## WC (P-6m2)
r2SCAN meta-GGA results
formation energy: -0.21 eV per atom
expt.: formation enthalpy = -37.7 kJ/mol (298 K)

## antifluorite Rh2P
RPBE//rev-vdW-DF2 results
remark: not checked against measurements
formation energy (from solid Rh and black phosphorus): -0.76 eV per atom

## PdP3 (Im-3)
rev-vdW-DF2 results
remark: not checked against measurements; counts from a falsely ferromagnetic state of an element
formation energy (from solid Pd and black phosphorus): -0.28 eV per atom

## RuO2 (P42/mnm)
RPBE//rev-vdW-DF2 results
remark: not checked against measurements; open d shells are described poorly without a U
formation energy: -0.83 eV per atom
expt.: formation enthalpy = -305 kJ/mol (tetragonal, 298 K)

## Co1 F2 (P42/mnm, no. 136)
r²SCAN+rVV10//rev-vdW-DF2 results
remark: not checked against measurements; open d shells are described poorly without a U
formation energy: -2.30 eV per atom
expt.: formation enthalpy = -159 kcal/mol, or -2.3 eV/atom (single crystal, 298 K)

## C7 V8 (P4332, no. 212)
r²SCAN+rVV10//rev-vdW-DF2 results
remark: not checked against measurements
formation energy: -0.67 eV per atom

## Nb6 Zn7 (R-3m, no. 166)
r²SCAN+rVV10//rev-vdW-DF2 results
remark: not checked against measurements
formation energy: -0.21 eV per atom

## C1 Nb2 (Pnma, no. 62)
RPBE//rev-vdW-DF2 results
remark: not checked against measurements
formation energy: -0.51 eV per atom
expt.: C1 Nb2 (Mo2C type, hexagonal, P63/mmc): formation enthalpy = -190 kJ/mol (298 K)

## Cl5 Mo1 (P-1, no. 2)
RPBE//rev-vdW-DF2 results
remark: not checked against measurements; has imaginary modes; open d shells are described poorly without a U
formation energy: -0.74 eV per atom
expt.: Cl5 Mo1 (C2/m): formation enthalpy = -528.8 kJ/mol (298 K)

## Cl3 O1 W1 (P42/mnm, no. 136)
r²SCAN+rVV10//rev-vdW-DF2 results
remark: not checked against measurements; has imaginary modes
formation energy (from solid W and O₂ gas and Cl₂ gas): -1.49 eV per atom

## tetragonal Ni12P5
optB88-vdW//rev-vdW-DF2 results
remark: not checked against measurements; has imaginary modes
formation energy (from solid Ni and black phosphorus): -0.43 eV per atom

## Br1 Zr1 (R-3m, no. 166)
rev-vdW-DF2 results
remark: not checked against measurements
formation energy (from solid Zr and Br₂ gas): -1.19 eV per atom

## Hf1 I4 (C2/c, no. 15)
optB88-vdW//rev-vdW-DF2 results
remark: not checked against measurements; has imaginary modes
formation energy (from solid Hf and I₂ gas): -1.29 eV per atom

## Magnéli phase Ti6O11
r²SCAN+rVV10//rev-vdW-DF2 results
remark: not checked against measurements; has imaginary modes; open d shells are described poorly without a U; a lower electronic state may exist
formation energy: -3.35 eV per atom
expt.: formation enthalpy = -5248.1 kJ/mol, or -3.1996 eV/atom (298 K)

## C40 VSi2 (P6222, no. 180)
optB88-vdW//rev-vdW-DF2 results
formation energy: -0.32 eV per atom
expt.: formation enthalpy = -122 kJ/mol (298 K, Knudsen effusion mass spectrometry)

## B2 Ta1 (P6/mmm, no. 191)
PBEsol on rescaled r²SCAN geometries results
formation energy: -0.71 eV per atom
expt.: formation enthalpy = -0.723 eV/atom (298 K)

## P4 Zr7 (C2/m, no. 12)
RPBE//rev-vdW-DF2 results
remark: not checked against measurements
formation energy (from solid Zr and black phosphorus): -1.18 eV per atom

## P3 Ta5 (Pnma, no. 62)
rev-vdW-DF2 results
remark: not checked against measurements
formation energy (from solid Ta and black phosphorus): -0.77 eV per atom

## Al1 Mo3 (Pm-3n, no. 223)
r²SCAN+rVV10 on rescaled r²SCAN geometries results
formation energy: -0.25 eV per atom

## RhSi (Pnma)
r²SCAN+rVV10//rev-vdW-DF2 in VASP results
formation energy: -0.84 eV per atom
expt.: RhSi (P213): formation enthalpy = -0.63312 eV/atom

## WOF4 (I4)
rev-vdW-DF2 results
remark: not checked against measurements; has imaginary modes
formation energy (from solid W and O₂ gas and F₂ gas): -2.69 eV per atom

## triclinic WO3 (P-1)
rev-vdW-DF2 results
remark: not checked against measurements; has imaginary modes
formation energy: -2.27 eV per atom
expt.: formation enthalpy = -843 kJ/mol (triclinic)

## Al1 Ru1 (Pm-3m, no. 221)
PBEsol on rescaled r²SCAN geometries results
formation energy: -0.63 eV per atom
expt.: formation enthalpy = -120 kJ/mol

## Mo2N (I41/amd)
optB86b-vdW on r²SCAN geometries results
formation energy: -0.39 eV per atom
expt.: formation enthalpy = -69.61 kJ/mol (powder, 298 K, combustion calorimetry)

## NiAl (Pm-3m)
RPBE on rescaled r²SCAN geometries results
formation energy: -0.64 eV per atom
expt.: formation enthalpy = -28.1 kcal/mol (298 K)

## NiP3 (Im-3)
rev-vdW-DF2 results
remark: not checked against measurements
formation energy (from solid Ni and black phosphorus): -0.33 eV per atom

## O4 Pt3 (Pm-3n, no. 223)
rev-vdW-DF2 results
remark: not checked against measurements; open d shells are described poorly without a U
formation energy: -0.54 eV per atom
expt.: O4 Pt3 (phase not stated): formation enthalpy = -39 kcal/mol, or -0.242 eV/atom (298 K)

## C1 Mo1 (P-6m2, no. 187)
RPBE on r²SCAN geometries results
formation energy (against diamond): -0.18 eV per atom

## cubic VC
RPBE//rev-vdW-DF2 results
remark: not checked against measurements
formation energy: -0.41 eV per atom
expt.: formation enthalpy = -0.5317 eV/atom (298 K)

## rutile ZnF2
rev-vdW-DF2 results
remark: not checked against measurements
formation energy: -2.40 eV per atom
expt.: formation enthalpy = -764 kJ/mol (298 K, thermochemical tables)

## Zr3Al (Pm-3m)
optB88-vdW//rev-vdW-DF2 results
formation energy: -0.31 eV per atom

## Cl3 V1 (R-3, no. 148)
r²SCAN+rVV10//rev-vdW-DF2 results
remark: not checked against measurements; has imaginary modes; open d shells are described poorly without a U
formation energy: -1.70 eV per atom
expt.: formation enthalpy = -561 kJ/mol (298 K)